Crystal  Space group  Theory  Bulk elastic modulus [GPa]  measured
tetragonal TlInTe₂  -  r2SCAN+rVV10  27  bulk modulus 19.4 GPa (tetragonal TlSe-type (B37), powder, high-pressure synchrotron XRD)
Mn₂B  No. 129  DFT-r2SCAN  105  -
Y₃Hf₂Ge₃  No. 193  DFT-r2SCAN  97  -
TiNi₂Si₂  No. 139  DFT-r2SCAN  180  -